First-principles data

1T-Sc2CCl2 (P-3m1) was studied in DFT-r2SCAN, where its energy of formation equals -1.82 eV per atom.
Within r2SCAN+rVV10, Sn16ICl8F55 (Pm) is found to have an energy of formation of -2.44 eV per atom.
Within DFT-PBE, SrYMnH6 (P4/nmm) is found to have an energy of formation of -0.52 eV per atom.
Within DFT-r2SCAN, K2NaOF (P4/nmm) is found to have an energy of formation of -1.89 eV per atom.
RbIO4 (I41/a) was studied in DFT-PBE, where its volume equals 20.7 Å³ per atom. In the lab, RbIO4 (I41/a) shows a volume of 19.04 Å³/atom (diffraction).
the calcium zinc germanide CaZn2Ge2 (I4/mmm) was studied in r2SCAN+rVV10, where its volume equals 18.9 Å³ per atom. Experiment gives it a volume of 19.23 Å³/atom (diffraction).
YOI (P4/nmm) was studied in vdW-DF-cx, where its density equals 5.54 g/cm³ and its energy above competing phases equals -123 meV/atom.
RuRhGaGe2 (Pcca) was studied in DFT-r2SCAN, where its energy of formation equals -0.44 eV per atom.
Within optB86b-vdW, TlGaCl4 (I41/a) is found to have a volume of 29.1 Å³ per atom.
Within r2SCAN+rVV10, BiSb2O4Cl (P4/mmm) is found to have an energy of formation of -1.37 eV per atom.
CsTcO(OH)F2 (P2_1/m) was studied in DFT-r2SCAN, where its net moment equals 0.00 μB per atom.
Within r2SCAN+rVV10, the copper niobium sulfide CuNb2S4 (P3m1) is found to have a volume of 17.8 Å³ per atom.